Computed values

* Sr2HfRuO6 in I4/m, +2% biaxial strain in the (100) plane: MACE-MPA-0 (machine-learned potential) energy relative to the unstrained cell 8.461 meV/atom, mean in-plane stress, positive in tension 5.033 GPa
* hcp Cd in P63/mmc: DFT (PBE) volume 22.9 Å³/atom; vs experiment: volume 21.59 Å³/atom (diffraction)
* rhombohedral Al2 N1 P1 in R3m, no. 160: MS2 volume 15.1 Å³/atom
* rhombohedral cadmium hafnium phosphide (CdHfP2) in R3m, no. 160, at p = 1 GPa: DFT (PBE) volume 25.4 Å³/atom
* tetragonal As1 Ga2 P1 in P-4m2, no. 115: r2SCAN meta-GGA volume 21.5 Å³/atom
* hexagonal intermetallic NbCu in P63/mmc, no. 194: r2SCAN meta-GGA (remark: doubtful) density of states within about 0.2 eV of the Fermi level 0.528 states/eV per atom
* cubic perovskite calcium tin oxide: DFT (PBE) computed band gap 1.35 eV; vs experiment: CaSnO3 (orthorhombic perovskite, Pnma): band gap 4.4 eV
* monoclinic Ge4 S2 Se1 Te1 in Pm, no. 6, (001) plane strained biaxially by +3%, remaining dimensions unchanged: GW (G₀W₀@PBEsol) computed band gap 1.09 eV
* trigonal C1 Pb1 Sn1 Ti1 in P3m1, no. 156: PW91 formation energy 0.49 eV/atom
* rhombohedral lead zinc selenide (PbZnSe2) in R-3m, no. 166, at p = 1 GPa: DFT (PBEsol) density of states within about 0.2 eV of the Fermi level 0.061 states/eV per atom
* hexagonal Ge3 Ru6 Si3 Zr1 in P-6m2, no. 187: DFT (PBEsol) formation energy -0.32 eV/atom
* cubic intermetallic FeCoNi2 in Fm-3m, no. 225: EAM (force field) (remark: without LO-TO splitting) highest zone-center phonon frequency 274 cm-1